tetragonal Ti2TaVGe2 (P-4m2) was studied in HSE06, where its ΔEf equals -0.61 eV per atom.
Within r²SCAN, tetragonal CaRu2GeAs (I4mm) (+1% biaxial strain in the (100) plane, other dimensions held) is found to have a lowest ω_opt(Γ) (< 0 if imaginary) of 139.1 cm⁻¹.
Within PBEsol, trigonal ScNi2P2 (P-3m1) is found to have an electrical resistivity at 300 K of 24.6 micro-ohm cm.
Within AM05, antiperovskite Ca3NBi (Pm-3m) is found to have a theoretical bandgap energy of 0.31 eV.
tetragonal GdInAl3 (I4mm) was studied in HSE03 (remark: not the ground state), where its magnetization M equals 1.48 μ_B/atom.
tetragonal ordered Sn0.75Si0.25O2 (P-4m2) (at 2.5 GPa) was studied in HSE12s, where its V/N equals 12.0 Å^3/atom.
Within PET-OMat-S (machine-learned potential), trigonal In3AlAs2Sb2 (P3m1) is found to have a lowest ω_opt(Γ) (< 0 if imaginary) of 24.65 cm⁻¹.
In experiments on Rb2NaAlF6 (Fm-3m), a = 8.291 Å (single crystal, 293 K, single-crystal X-ray diffraction). Within r²SCAN, elpasolite Rb2NaAlF6 (Fm-3m) is found to have a theoretical density of 3.947 g/cc, a mean nearest-neighbor separation of 2.094 angstrom, a lattice parameter a of 8.260 angstrom and a Rb-site bond length averaged over the 12 nearest neighbours of 2.930 angstrom.
trigonal CdZn5S4Se2 (P3m1) was studied in r²SCAN (remark: without LO-TO splitting), where its highest Γ-point phonon frequency equals 335 cm⁻¹.
tetragonal Hf2NbBi (P4/mmm) (on the lattice of Hf2NbSb) was studied in PBEsol, where its density of states within about 0.2 eV of the Fermi energy equals 0.604 states/eV per atom and its mean magnitude of the group velocity on the Fermi surface equals 4.547 10⁵ m/s.
hexagonal Al2CN2O2 (P63/mmc) was studied in r²SCAN, where its average electron effective mass equals 1.56 m_0.
Within PET-OMat-S (machine-learned potential), cubic NiAlGe (F-43m) is found to have a V/N of 15.1 Å^3/atom.
tetragonal MgZnSi2P4 (I-4) was studied in PET-MAD-S 1.6+D3(BJ) (machine-learned potential), where its C44 equals 59.97 GPa, its ν (Hill average) equals 0.270, its polycrystalline longitudinal sound velocity equals 7.028 km s⁻¹, its transverse elastic wave velocity in the polycrystal equals 3.945 km s⁻¹ and its Debye temperature ΘD from the average sound velocity equals 484.1 K.
Within MACE-MPA-0 (machine-learned potential), BaSr3Au2O4I2 (Cm) is found to have a V/N of 26.6 Å^3/atom.
BaLaAu2Sn2 (P-3m1) (+0.5% uniaxial strain along [0001]) was studied in HSE06, where its theoretical bandgap energy equals 0.00 eV.
orthorhombic LiHfNO (Pmmn) (on the lattice of LiTiNO) was studied in PBEsol+U, where its theoretical bandgap energy equals 0.98 eV.
Within r²SCAN, trigonal CsGeAs (P3m1) is found to have an average electron effective mass of 0.18 m_0.
rhombohedral TiAlH6 (R-3) was studied in BEEF-vdW (remark: doubtful: it relaxed to a cell whose proportions differ from the given one's by over 8%), where its ΔEf equals 0.14 eV per atom.
Within PBEsol, tetragonal Cd3IrAu2 (P4/mmm) is found to have an incompressibility of 137 GPa.
Within PBEsol, monoclinic YLuNb2O8 (Cm) is found to have an average electron effective mass of 1.18 m_0.
orthorhombic YFe2Si2 (Fmmm) was studied in PBEsol+DMFT, where its largest lasting magnetic moment of any d shell in the paramagnetic regime equals 0.353 Bohr magnetons, its largest unscreened (instantaneous) d-shell local moment equals 1.705 Bohr magnetons and its quasiparticle mass enhancement 1/Z equals 1.409.
Within PBEsol, ScTi2Zn6 (P6/mmm) is found to have a V/N of 15.2 Å^3/atom.
When Ba2LaRuO6 (P-1) at ambient pressure is measured, the volume is 15.59 Å³/atom (diffraction). Within PET-OMat-S (machine-learned potential), triclinic Ba2LaRuO6 (P-1) (at 4 GPa) (remark: not the ground state) is found to have a V/N of 15.6 Å^3/atom.
rhombohedral BaCu2In (R-3m) was studied in HSE06, where its V/N equals 25.8 Å^3/atom.